DFT results

InGaAl2N4 [Pm, #6] by mBJ => hole mass (harmonic mean over directions) 0.776 m_e
CoAgAl [I4mm, #107] by PBEsol => energy of formation -0.10 eV per atom
rock salt hafnium nitride by r2SCAN => density of states within about 0.2 eV of the Fermi level 0.294 states/eV per atom, mean Fermi velocity 11.20 10⁵ m/s, Drude plasma energy (mean over directions) 9.401 eV, resistivity times mean free path, ρλ (mean over directions) 6.555 10⁻¹⁶ Ω m² [experimental value: HfN (Fm-3m): plasma energy 7.3 eV (film, 295 K, Drude-Lorentz fit to published optical spectra)]
ZrSi2N4 [Cc, #9] by GFN1-xTB (tight binding) => volume 11.7 Å³ per atom
normal spinel magnesium orthotitanate by PBE => theoretical band gap 4.54 eV
HfSiO4 [Pmma] by r2SCAN (remark: doubtful) => hole mass (harmonic mean over directions) 1.511 m_e
AlB5N6 [P-62m, #189] by GFN1-xTB (tight binding) => volume 10.2 Å³ per atom
WMoN2 [P-3m1], +3% uniaxial strain along [0001], other dimensions held by PET-OMat-S (machine-learned potential) => energy relative to the unstrained cell 20.44 meV/atom, uniaxial stress, positive in tension 20.61 GPa
HfZrNb4 [F-43m, #216] by PBEsol => density of states within about 0.2 eV of the Fermi level 1.740 states/eV per atom
cesium silver antimony chloride double perovskite [Fm-3m, #225], +1.5% biaxial strain in the (001) plane by PBE => theoretical smallest direct gap 2.370 eV
BN [Fmm2], -3% uniaxial strain along [001] by rev-vdW-DF2 => lowest optical phonon at the zone centre (negative if imaginary) 735.8 cm⁻¹
Sn2GeSi [R3m] by PBE => volume 29.1 Å³ per atom
Ge5Si9 [R3m, #160], -3% biaxial strain in the (10-10) plane by PBE => lattice constant c 65.39 Å, density 3.552 g/cm³, mean distance to the nearest neighbour 2.348 Å, shortest distance from Si to its first shell of neighbours 2.310 Å, longest distance from Si to its first shell of neighbours 2.403 Å, strain normal to the (10-10) plane 1.566 %
Sc2CrRh5B2 [P4/mbm, #127] by PBE => lattice constant a 9.345 Å, lattice constant c 3.076 Å [experimental value: a = 9.337, c = 3.058 Å (diffraction)]
InGa4P5 [Imm2, #44], +4.5% uniaxial strain along [100], other dimensions held by PBE => mean distance to the nearest neighbour 2.417 Å, shortest distance from P to its first shell of neighbours 2.397 Å, longest distance from P to its first shell of neighbours 2.578 Å
ZrSn4S8Se2 [P3m1, #156], +1% biaxial strain in the (0001) plane by r2SCAN+rVV10 => mean electron mass 0.59 electron masses
Pd3Rh [Pm-3m] by PBE (remark: doubtful) => mean Fermi velocity 2.456 10⁵ m/s
CuAu-I ordered GaInAs2 [P-4m2, #115], -0.5% biaxial strain in the (001) plane by LDA (remark: without LO-TO splitting) => top optical phonon 247 cm⁻¹
Al3P2As [Pmm2] by PBE => density 2.777 g/cm³, mean distance to the nearest neighbour 2.401 Å, lattice constant a 3.945 Å, lattice constant b 11.84 Å, lattice constant c 5.575 Å
monoclinic indium monoselenide by vdW-DF-cx => volume 26.2 Å³ per atom
TiTaWCo9 [P3m1, #156] by PBEsol => density of states within about 0.4 eV of the Fermi level 1.070 states/eV per atom
SnPt2S2Te3Se, isolated sheet by r2SCAN (remark: doubtful) => electron affinity 4.19 eV
Ga5AlN6 [P3m1, #156], +2.4% biaxial strain in the (0001) plane, other dimensions held by HSE06@PBE => theoretical band gap 3.11 eV
2H-copper gallium oxide [P6_3/mmc, #194] by LDA => theoretical smallest direct gap 1.451 eV [experimental value: CuGaO2 (Pna21): optical gap 1.47 eV (at an unstated temperature, by diffuse reflectance, on a powder)]
SiSn [Cc] by PBEsol => theoretical band gap 0.00 eV
RuCoPtRh [P4mm] by PBEsol => energy of formation 0.02 eV per atom
Nd2NiO4 [I4/mmm, #139] by PBE => energy of formation -2.59 eV per atom
Hf2TiSe6 [P-3m1, #164] by r2SCAN+D3(BJ) => energy of formation -1.46 eV per atom
BaSrF4 [Pmn21], +2.4% shear strain between [010] and [100] by PBE => energy relative to the unstrained cell 0.791 meV/atom, shear stress 0.615 GPa
ZrNbCN [P4mm, #99], +3% uniaxial strain along [001], other dimensions held by PBE => mean distance to the nearest neighbour 2.271 Å, shortest distance from Nb to its first shell of neighbours 2.240 Å, longest distance from Nb to its first shell of neighbours 2.462 Å
SiC7 [P-43m, #215], -1% biaxial strain in the (001) plane by non-SCC DFTB+LJ (tight binding) => volume 7.2 Å³ per atom
BeLa3PS4 [P-43m, #215], +1% biaxial strain in the (001) plane by PET-OMAD-S (machine-learned potential) => volume 25.1 Å³ per atom